Computed values

Compound  Space group  System  Method  Calculated direct band gap [eV]  experiment
LaYO3  C2/m  (010) surface, 3.8 Å film  HSE06@PBE  4.332  -
tetragonal HfTiO₄ (hafnium titanate)  No. 109  (110) face, 4.7 Å film  GGA-PBEsol  3.871  -
anatase-type ZrO2  I41/amd  (110) surface, 5.7 Å film  GLLB-SC  7.139  bulk ZrO2 (monoclinic, P21/c): smallest direct gap = 5.3 eV (electron energy loss spectroscopy)
(110) rock-salt NaCl surface  No. 225  6.0 Å film  DFT-LDA  3.853  bulk NaCl (cubic, Fm-3m): band gap = 8.8 eV
monoclinic Mo₂Te₃S  No. 8  isolated sheet, 3 layers  DFT-LDA  0.383  -
(0001) α-quartz germanium(IV) oxide surface  -  9.5 Å film  HSE  5.246  bulk GeO2 (hexagonal, quartz type, P3121): band gap = 6.6 eV
Cd3S2Se  Imm2  (100) surface, 8.4 Å film  GGA-PBEsol  1.550  -
(11-20) trigonal Ga₂NP surface  No. 156  5.3 Å film  GGA-PBE  1.171  -